{"compound": "C₃H₆N₈", "space_group": "P1̄", "system": "under 1 GPa", "method": "r²SCAN+D3(BJ)", "remark": "without LO-TO splitting", "highest-frequency Γ mode without LO–TO splitting [cm-1]": 3518}
{"compound": "Ti₂YLiO₆", "space_group": "R3", "system": "+0.5% [112̄0] uniaxial strain", "method": "PBEsol", "remark": "doubtful", "reciprocal of the direction-averaged inverse hole effective mass [m0]": 6.739}
{"compound": "Al₄Cu₂MoNb", "space_group": "P4̄m2", "method": "LDA", "mean density of states in a window of roughly ±0.4 eV centred on E_F [states/eV per atom]": 0.631}
{"compound": "NbCsI₅Cl", "space_group": "P1", "method": "PBEsol", "remark": "doubtful", "reciprocal of the direction-averaged inverse hole effective mass [m0]": 0.624}
{"compound": "InTiF₆", "space_group": "R3̄m", "method": "r2SCAN", "volume per atom [Å³/atom]": 12.3}
{"compound": "Ga₄CoRu₃La₂", "space_group": "P4̄m2", "method": "PBEsol", "volume per atom [Å³/atom]": 17.9}
{"compound": "SnPd₂SrP", "space_group": "I4mm", "system": "+2.4% (001) biaxial strain", "method": "MS2", "calculated band gap E_g [eV]": 0.00}
{"compound": "AlGa₂NAs₂", "space_group": "P3m1", "system": "cell parameters taken from Ga₂AlNP₂", "method": "HSEsol", "calculated band gap E_g [eV]": 0.00}
{"compound": "Fe₄V₃", "space_group": "I4/mmm", "method": "MACE-MPA-0 (machine-learned potential)", "remark": "without LO-TO splitting", "highest-frequency Γ mode without LO–TO splitting [cm-1]": 262}
{"compound": "C₁₂O₁₂Ru₄S₄", "space_group": "I4̄3m", "system": "under 4.5 GPa", "method": "HSE06", "calculated lowest direct bandgap [eV]": 3.670}
{"compound": "CdSnCu2O4", "space_group": "Pmm2", "method": "r2SCAN", "volume per atom [Å³/atom]": 15.1}
{"compound": "P₂Se", "space_group": "P3̄m1", "method": "rev-vdW-DF2", "formation energy per atom [eV/atom]": 0.06}
{"compound": "YCa₂SrTe₄", "space_group": "P2/m", "method": "BEEF-vdW", "formation energy per atom [eV/atom]": -1.57}
{"compound": "C₅H₃ClN₂O₂", "space_group": "P1", "system": "under 8 GPa", "method": "r²SCAN+D4", "volume per atom [Å³/atom]": 8.8, "measured": "C5H3ClN2O2 (P1) at ambient pressure: volume 11.50 Å³/atom (100 K, diffraction)"}
{"compound": "CuBa₂P₂", "space_group": "Cmc2₁", "method": "PBEsol", "volume per atom [Å³/atom]": 28.2}
{"compound": "TaW₂S₂Se₂Te₂", "space_group": "P3m1", "method": "rev-vdW-DF2", "formation energy per atom [eV/atom]": -0.52}
{"compound": "ordered Sn₀.₅Ge₁.₅C₃", "space_group": "R3m", "method": "LDA", "formation energy per atom [eV/atom]": 1.03}
{"compound": "CrVO4-type PVO₄", "space_group": "Cmcm", "system": "ferromagnetic alignment", "method": "HSE06", "net magnetization [μB/atom]": 0.33}
{"compound": "Be₄CdS₃Te₂", "space_group": "Imm2", "method": "SCAN", "CBM effective mass [m0]": 0.63}
{"compound": "Y4Ag2ZnGa", "space_group": "R-3m", "system": "+1.12% shear strain between [1-100] and [11-20]", "method": "r2SCAN", "calculated band gap E_g [eV]": 0.00}
{"compound": "FeSc₂SrO₆", "space_group": "R3̄", "method": "CHGNet 0.3.0 (machine-learned potential)", "remark": "without LO-TO splitting", "highest-frequency Γ mode without LO–TO splitting [cm-1]": 568}
{"compound": "In₂AgAuNi", "space_group": "P3m1", "method": "LAK", "remark": "doubtful: it includes the strain energy of another functional's geometry", "formation energy per atom [eV/atom]": 0.01}
{"compound": "InFe₆Si", "space_group": "P6̄m2", "method": "PBEsol+DMFT", "max. long-lived d moment (PM state) [μ_B]": 1.530, "max. instantaneous d moment [μ_B]": 2.202, "mass enhancement m*/m": 3.883}
{"compound": "cubic antiperovskite Ca₃GeO", "space_group": "Pm3̄m", "system": "+1% (001) biaxial strain", "method": "r2SCAN", "strong-absorption edge at α = 10 × 10⁴ cm⁻¹ [eV]": 1.115, "reflectance at 589 nm [%]": 35.16, "real refractive index (589 nm)": 3.333, "imaginary part of the refractive index at 589 nm": 1.336, "real refractive index (193 nm)": 1.169, "imaginary part of the refractive index at 193 nm": 1.427}